Formula  Space group  System  Method  V/N [Å3/atom]  observed
monoclinic Al2 In1 P3  C2/m, no. 12  at 1.5 GPa  PET-OMat-S (machine-learned potential)  22.5  -
orthorhombic Ca2 Ge1 Nb2 Sn1  Cmcm, no. 63  -0.5% uniaxial strain along [010]  GGA-PBEsol  22.7  -
orthorhombic Ag3 Al6 Au5  Amm2, no. 38  at 7.5 GPa  r²SCAN  15.5  -
orthorhombic Al5 Co2 Ni2 Pt1  Amm2, no. 38  -  PET-OMat-S (machine-learned potential)  12.5  -
Cu3Ni2AgIn2  R3m  -  BEEF-vdW  15.1  -
Sr2CdO3  I4/mmm  -  SevenNet-l3i5 (machine-learned potential)  16.4  -
cubic Ba1 In1 Ni4 O7  F-43m, no. 216  spins parallel  optPBE-vdW  13.2  -
NiAs-type AlP  -  -1.5% biaxial strain in the (11-20) plane  PET-OMAD-S (machine-learned potential)  15.6  -
cubic Al1 Ru1 Se6 Sr2  Fm-3m, no. 225  -  GGA-PBEsol  23.9  -
monoclinic Ge1 Nb2 O6  C2/c, no. 15  -  MACE-MPA-0 (machine-learned potential)  13.3  -
Pt3Ni5  R3m  spins ferromagnetic  GGA-PBEsol  12.5  -
triclinic P1 Sn1 Te3  P-1, no. 2  -  r²SCAN  32.3  -
monoclinic Cs1 Cu2 Rb3 Sn2  Pm, no. 6  +0.5% biaxial strain in the (010) plane  PET-OMat-S (machine-learned potential)  41.6  -
orthorhombic Ag1 Ga1 Se2  Ama2, no. 40  -  MACE-MPA-0 (machine-learned potential)  26.2  Ag1 Ga1 Se2 (I-42d): volume 24.26 Å³/atom (diffraction)
tetragonal As1 Au5 Ni1  P4/mmm, no. 123  -  GGA-PBEsol  17.3  -
monoclinic Au1 In1 Ni4  C2/m, no. 12  at 5 GPa  GGA-PBEsol  12.6  -
monoclinic Hf2 Ni1 Sb1 Ti4  Pm, no. 6  +1.6% biaxial strain in the (100) plane  HSE12s  18.0  -
Zr3ZnN2  P63/mmc  -  r²SCAN  14.9  -
monoclinic Rb2 S6 Tb3 Tl1  C2/m, no. 12  at 1 GPa  MACE-MPA-0+D3(BJ) (machine-learned potential)  25.9  -
trigonal As2 Bi4 Se3  P-3m1, no. 164  +0.75% uniaxial strain along [1-100]  HSE06+D3  27.9  -
rhombohedral ordered Sc2Se1.5Te1.5  R-3m, no. 166  -0.75% biaxial strain in the (0001) plane  r²SCAN+D3(BJ)  26.6  -
cubic B1 Pd3 Yb1  Pm-3m, no. 221  -  PET-OMat-S (machine-learned potential)  15.7  volume 13.66 Å³/atom (diffraction)
orthorhombic Al1 Ga4 In1 La2 Pd2  Pmm2, no. 25  -  r²SCAN+rVV10+SOC  20.5  -
cubic Al1 Ir2 Zn1  Pm-3m, no. 221  -  GAM  13.7  -